Simulation summary

GFN1-xTB (tight binding) run on Ti (titanium) in P6/mmm, No. 191, at 6 GPa finished: volume = 17.5 Å³ per atom; vs observed: Ti (P63/mmc) at ambient pressure: volume 17.66 Å³/atom (diffraction)
PBE run on NbTaN2 in P-6m2, No. 187, +4.5% uniaxial strain along [11-20] finished: volume = 11.2 Å³ per atom
PBE run on SnSi2C3 in P3m1 finished: bulk modulus = 157 GPa
PBE run on NbSrO3 in Pm-3m, No. 221, on the lattice of SrFeO3 finished: calculated band gap = 0.00 eV
GFN1-xTB (tight binding) run on SnSi5 in P3m1, No. 156 finished: lowest optical phonon at the zone centre (negative if imaginary) = 51.01 cm⁻¹
MACE-MPA-0 (machine-learned potential) run on Al3Ga2InN6 in Cm, No. 8, -1.5% uniaxial strain along [100] finished: volume = 11.7 Å³ per atom
HSE06 run on MgO, sheet finished: calculated band gap = 4.91 eV
PBEsol run on SiGeO4 in I41md, +2% uniaxial strain along [001], other dimensions held finished: energy relative to the unstrained cell = 6.481 meV/atom, uniaxial stress, positive in tension = 11.66 GPa
Stillinger-Weber (force field) run on ZnHg4Se5 in R3m, No. 160 finished: volume = 26.9 Å³ per atom
r²SCAN run on PbRuSr2O6 in P4/mmm, No. 123 (remark: doubtful) finished: magnetic moment = 0.28 μB per atom
PBEsol run on ZrNbBa2O6 in P4/mmm, No. 123, -4.5% biaxial strain in the (100) plane finished: density of states at the Fermi level = 0.179 states/eV per atom, mean in-plane stress, positive in tension = -21.52 GPa
HSE06@PBE run on CdZn3S4 in P3m1 finished: calculated smallest direct gap = 2.499 eV; vs observed: Cd0.25Zn0.75S (alloy, P63mc): band gap 3.2 eV (film, optical absorption)